{"formula": "CuInTc2O6", "sg": "R3", "xc": "r²SCAN+U", "shear modulus of elasticity [GPa]": 75, "E-modulus [GPa]": 199}
{"formula": "SrLaMnSbO6", "sg": "Pc", "xc": "r²SCAN+U", "shear modulus of elasticity [GPa]": 64, "E-modulus [GPa]": 167}
{"formula": "Pd3Tl", "sg": "P6_3/mmc", "xc": "LDA", "shear modulus of elasticity [GPa]": 40, "E-modulus [GPa]": 111}
{"formula": "ScNi2Ge2", "sg": "I4/mmm", "xc": "r²SCAN", "shear modulus of elasticity [GPa]": 45, "E-modulus [GPa]": 120}
{"formula": "LiSi2BN4", "sg": "I-4", "xc": "r²SCAN", "shear modulus of elasticity [GPa]": 175.7, "E-modulus [GPa]": 426}
{"formula": "FeSi-type RuSi", "xc": "r²SCAN", "shear modulus of elasticity [GPa]": 114, "E-modulus [GPa]": 291}
{"formula": "CaPbO3", "sg": "Pnma", "xc": "r²SCAN+rVV10", "shear modulus of elasticity [GPa]": 59, "E-modulus [GPa]": 154}
{"formula": "marcasite-type NiSe2", "xc": "r²SCAN", "shear modulus of elasticity [GPa]": 49, "E-modulus [GPa]": 122}
{"formula": "Zr6RuO", "sg": "P-1", "xc": "r²SCAN", "shear modulus of elasticity [GPa]": 65, "E-modulus [GPa]": 167}
{"formula": "MnTh2N4", "sg": "I4/mmm", "xc": "r²SCAN", "shear modulus of elasticity [GPa]": 130, "E-modulus [GPa]": 327}
{"formula": "ThVN3", "sg": "R3c", "xc": "r²SCAN", "shear modulus of elasticity [GPa]": 66, "E-modulus [GPa]": 175}
{"formula": "RhSCl", "sg": "R-3m", "xc": "r²SCAN", "shear modulus of elasticity [GPa]": 18, "E-modulus [GPa]": 44}
{"formula": "MnTe6O13", "sg": "R-3", "xc": "r²SCAN+U", "shear modulus of elasticity [GPa]": 31, "E-modulus [GPa]": 75}
{"formula": "NaAlTe2", "sg": "C2", "xc": "r²SCAN", "shear modulus of elasticity [GPa]": 4, "E-modulus [GPa]": 10}
{"formula": "Fe2O2(OH)2·H2O", "sg": "P2_1", "xc": "r²SCAN+U+rVV10", "shear modulus of elasticity [GPa]": 53, "E-modulus [GPa]": 135}
{"formula": "CdGeAs2", "sg": "P-4m2", "xc": "r²SCAN+rVV10", "shear modulus of elasticity [GPa]": 26, "E-modulus [GPa]": 68, "experiment": "CdGeAs2 (I-42d): shear modulus 28 GPa, Young's modulus 74 GPa"}
{"formula": "Na2Sr2Ti9V2TcO28", "sg": "R-3", "xc": "r²SCAN+U", "shear modulus of elasticity [GPa]": 82, "E-modulus [GPa]": 210}
{"formula": "TiTe", "sg": "P4/nmm", "xc": "r²SCAN", "shear modulus of elasticity [GPa]": 29, "E-modulus [GPa]": 69}
{"formula": "Mo4CH2", "sg": "Pbam", "xc": "PBEsol", "shear modulus of elasticity [GPa]": 177, "E-modulus [GPa]": 442}
{"formula": "Fe12Si2O21(OH)2", "sg": "C2", "xc": "r²SCAN+U+rVV10", "shear modulus of elasticity [GPa]": 43, "E-modulus [GPa]": 113}
{"formula": "Mn2WO6", "sg": "P321", "xc": "r²SCAN+U", "shear modulus of elasticity [GPa]": 49, "E-modulus [GPa]": 133}
{"formula": "ScRu2Si2", "sg": "I4/mmm", "xc": "r²SCAN", "shear modulus of elasticity [GPa]": 72, "E-modulus [GPa]": 190}
{"formula": "Sc2O3", "sg": "R-3c", "xc": "r²SCAN", "shear modulus of elasticity [GPa]": 89, "E-modulus [GPa]": 231, "experiment": "Sc2O3 (Ia-3): shear modulus 90.5 GPa (on a polycrystal), Young's modulus 229 GPa (powder, sonic resonance)"}
{"formula": "Ni2Pd6Ag", "sg": "I4/mmm", "xc": "r²SCAN", "shear modulus of elasticity [GPa]": 62, "E-modulus [GPa]": 167}